Computed values

PW91 gives an atomically thin sheet of Cu2S2Se2W (biaxial in-plane strain ε = -0.8%) (remark: doubtful) an ionization energy of 5.47 eV.
DFT (PBE) predicts that Ba2O6TiZr (space group P4mm) has a mean atomic volume of 14.2 Å³ per atom.
Tersoff (force field) gives Ge3Si5 (space group Amm2) ((001) in-plane biaxial strain of +4.5%, no out-of-plane cell relaxation) a lowest optical-branch frequency at the BZ center (negative for an imaginary mode) of 122.2 1/cm.
r2SCAN meta-GGA predicts that Ge7Si4Sn3 (space group R3m) has a mean atomic volume of 24.4 Å³ per atom.
r2SCAN meta-GGA predicts that TiNbAl6 (space group Cmmm) has a ΔEf of -0.46 eV atom⁻¹.
r2SCAN meta-GGA gives GeSi6C6Sn (space group R3m) (remark: doubtful: it includes the strain energy of another functional's geometry) a ΔEf of 0.11 eV atom⁻¹.
DFT (PBEsol) predicts that fcc silver has a cell parameter a of 4.053 Å, a volumetric mass density of 10.76 g/cm³ and an average nearest-neighbor distance of 2.866 Å. In the lab, Ag (Fm-3m) shows a = 4.09 Å (fcc) and a density of 10.5 g/cm³ (cubic close-packed).
r2SCAN meta-GGA predicts that AlGaInP3 (space group Imm2) (remark: doubtful: it includes the strain energy of another functional's geometry) has a ΔEf of -0.53 eV atom⁻¹.
revPBE gives an atomically thin sheet of Fe2PSbSe6 (remark: doubtful) a work function φ of 4.19 eV.
DFT (PBEsol) gives YAg2P2 (space group I4/mmm) a mean atomic volume of 18.0 Å³ per atom.
DFT (PBEsol) gives Ba2O6PrSb (space group Fm-3m) (under biaxial strain of +2.4% in the (110) plane) (remark: doubtful: the average over energy may be far from the value at the Fermi level itself, and can even change the other way) a near-Fermi-level density of states (DOS, window half-width ≈ 0.2 eV) of 0.578 states/eV per atom.
DFT (PBE) predicts that tungsten trioxide (WO3) (space group Cmcm) (under biaxial strain of +0.8% in the (010) plane) has an E_strained − E_unstrained of 1.674 meV per atom and an average in-plane stress (tensile positive) of 2.539 GPa.
SevenNet-0 (machine-learned potential) predicts that YTaO4 (space group P-4m2) (at 4.5 GPa) has a mean atomic volume of 11.3 Å³ per atom. In the lab, YTaO4 (P2/c) at ambient pressure shows a volume of 12.22 Å³/atom (diffraction).
BLYP predicts that C4Hf2NbTa (space group C2/m) (under biaxial strain of -0.5% in the (001) plane) has a near-Fermi-level density of states (DOS, window half-width ≈ 0.2 eV) of 0.301 states/eV per atom.
PET-MAD-S 1.6 (machine-learned potential) predicts that Ga4P3As (space group Amm2) has a mean atomic volume of 20.8 Å³ per atom.
DFT (PBEsol) gives CGeSi2 (space group Cm) (pressurized to 16 GPa) a cell parameter a of 12.06 Å, a length of lattice vector b of 3.274 Å, a c lattice constant of 5.981 Å, a volumetric mass density of 4.344 g/cm³, an average nearest-neighbor distance of 1.970 Å and a smallest first-neighbour distance of germanium of 2.235 Å.